[r²SCAN] K5Te [Pmmn]: volume = 62 Å³/atom
[r²SCAN] MoWN4 [P-6m2]: shear modulus = 229 GPa, Young's modulus = 567 GPa
[r²SCAN] (211) Ag3Ge5P6 surface [I-43m] (remark: may be polar): surface energy = 0.9 J/m2
[r²SCAN] β-brass (ZnCu): energy of formation = -0.1 eV/atom; vs experiment: formation enthalpy = -23.9 kJ/mol
[HSE06] AgBSe2 [Pna2_1]: calculated band gap = 2.7 eV
[r2SCAN+rVV10] CaSb2S4 [C2/m]: bulk modulus = 22 GPa
[HSE06] Zn2BiBF4 [I-4]: calculated band gap = 2.0 eV
[r2SCAN+rVV10] Sn2PbGeTe4 [Cm]: calculated least direct gap = 0.48 eV
[r2SCAN+U] ilmenite-type MnNiO3 [R-3], temperature: 300 (remark: without scattering by spins): lattice thermal conductivity in its best direction at 300 K by the Boltzmann equation in r2SCAN+U = 25.88 W/(m K), mean lattice thermal conductivity with one isotope of each element at 300 K by the Boltzmann equation in r2SCAN+U = 25.38 W/(m K), lattice thermal conductivity along a at 300 K by the Boltzmann equation in r2SCAN+U = 25.88 W/(m K), lattice thermal conductivity along b at 300 K by the Boltzmann equation in r2SCAN+U = 25.88 W/(m K), lattice thermal conductivity along c at 300 K by the Boltzmann equation in r2SCAN+U = 23.06 W/(m K)
[r2SCAN+rVV10] (012) Pd2K4TeSe2S surface [Pmm2] (remark: may be polar): surface energy = 0.5 J/m2
[HSE06] Sn2FeSbO8 [Immm] (remark: without scattering by spins): lattice thermal conductivity along a at 300 K by the Boltzmann equation in HSE06 = 26.66 W/(m K), lattice thermal conductivity along b at 300 K by the Boltzmann equation in HSE06 = 25.96 W/(m K), lattice thermal conductivity along c at 300 K by the Boltzmann equation in HSE06 = 31.79 W/(m K), mean lattice thermal conductivity with one isotope of each element at 300 K by the Boltzmann equation in HSE06 = 28.84 W/(m K), lattice thermal conductivity in its best direction at 300 K by the Boltzmann equation in HSE06 = 31.79 W/(m K)
[DD-r2SCANH with spin-orbit coupling] LaLu(BO3)2 [P21/m]: excess of the least direct gap over the band gap by DD-r2SCANH = 0.12 eV